Formula, Symmetry, Case, experimental value, Method, Computed band gap [eV]
rhombohedral ordered Ga₀.₅In₀.₅N, "R3̄m, #166", -, "Ga0.5In0.5N (alloy, wurtzite, P63mc): band gap = 1.75 eV (film, 295 K, optical absorption)", DFT (PBEsol), 0.36
β-cristobalite SiO₂, "I4̄2d, #122", -, SiO2 (phase not stated): band gap = 9.0 eV (300 K), PBE0@PBE, 8.40
cubic BN, "F4̄3m, #216", at 2 GPa, "BN (zincblende, F-43m) at ambient pressure: band gap = 6.4 eV (300 K, indirect)", GW (G₀W₀@PBE), 6.13
trigonal Rb₂Sb₂Al₂O₇, "P3̄m1, #164", on the lattice of K2Sb2Al2O7, -, WC, 3.40
rhombohedral NaTlO₂, "R3̄m, #166", -, -, PBE0@PBE, 2.43
orthorhombic TaMoN₂, "Imm2, #44", -, -, DFT (PBE), 0.00
tetragonal ordered GaP₀.₇₅As₀.₂₅, "P4̄m2, #115", -, "GaP0.75As0.25 (alloy, F-43m): band gap = 2.12 eV (300 K, indirect, single-crystal epitaxial film, optical measurement)", HSE06@PBE, 2.04
wurtzite ZnO, P63mc, "+2.25% uniaxial strain along [0001], other dimensions held", "unstrained ZnO (wurtzite, P63mc): band gap = 3.35 eV (300 K, direct)", PBE0@PBE, 3.23
tetragonal AlBP₂, "P4̄m2, #115", -, -, HSE06@PBE, 1.33
rhombohedral MgGeN₂, "R3̄m, #166", -, "MgGeN2 (Pna21): band gap = 4.28 eV (film, optical transmittance)", HSE06@PBE, 3.61
SrCu2Ge2, I4/mmm, -, -, DFT (r2SCAN), 0.00
Hf2NbC2N, P3m1, on the lattice of Hf2ZrC2N, -, DFT (r2SCAN), 0.00